DFT results

CdCr2Se4 spinel by r2SCAN -> pressure derivative of the band gap 25.6 meV/GPa, computed ∂E_g/∂(ln V) -1.88 eV, computed change in the smallest direct energy gap per unit volumetric strain 2.21 eV, logarithmic derivative of the magnetic moment with respect to volume 0.46, modulus of hydrostatic compression 73.2 GPa [lab value: bulk modulus 81 GPa (powder, 300 K, synchrotron XRD in helium)]
C6H8MnO4 (space group No. 15) by r²SCAN+rVV10 -> pressure derivative of the band gap -76.0 meV/GPa, computed ∂E_g/∂(ln V) 2.01 eV, computed change in the smallest direct energy gap per unit volumetric strain 2.40 eV, logarithmic derivative of the magnetic moment with respect to volume 0.03, modulus of hydrostatic compression 26.5 GPa
Mg14CdZnO16 (space group No. 47) by r2SCAN -> pressure derivative of the band gap 29.1 meV/GPa, computed ∂E_g/∂(ln V) -4.84 eV, modulus of hydrostatic compression 166 GPa
KCO (space group No. 139) by r2SCAN -> pressure derivative of the band gap 134 meV/GPa, computed ∂E_g/∂(ln V) -4.75 eV, computed change in the smallest direct energy gap per unit volumetric strain -4.83 eV, modulus of hydrostatic compression 35.5 GPa
K2Ru(NO)(NO2)2Cl3 (space group No. 11) by r2SCAN -> pressure derivative of the band gap -32.8 meV/GPa, computed ∂E_g/∂(ln V) 0.47 eV, computed change in the smallest direct energy gap per unit volumetric strain 0.40 eV, modulus of hydrostatic compression 14.4 GPa
MgIrF6 (space group No. 149) by r2SCAN -> pressure derivative of the band gap -2.3 meV/GPa, computed ∂E_g/∂(ln V) 0.16 eV, computed change in the smallest direct energy gap per unit volumetric strain 0.05 eV, logarithmic derivative of the magnetic moment with respect to volume 0.05, modulus of hydrostatic compression 70.1 GPa
half-Heusler TiIrSb by r2SCAN -> pressure derivative of the band gap 3.6 meV/GPa, computed ∂E_g/∂(ln V) -0.61 eV, computed change in the smallest direct energy gap per unit volumetric strain -1.85 eV, modulus of hydrostatic compression 172 GPa
chalcopyrite BeSnAs2 by r2SCAN -> pressure derivative of the band gap -20.4 meV/GPa, computed ∂E_g/∂(ln V) 1.38 eV, computed change in the smallest direct energy gap per unit volumetric strain 1.37 eV, modulus of hydrostatic compression 68.0 GPa